How well do first-principles methods describe C4H10Cl4O2W (Cc)?

Volume
- calculated, r2SCAN+rVV10: 12.34 Å³/atom
- expt.: 12.77 Å³/atom (100 K, diffraction)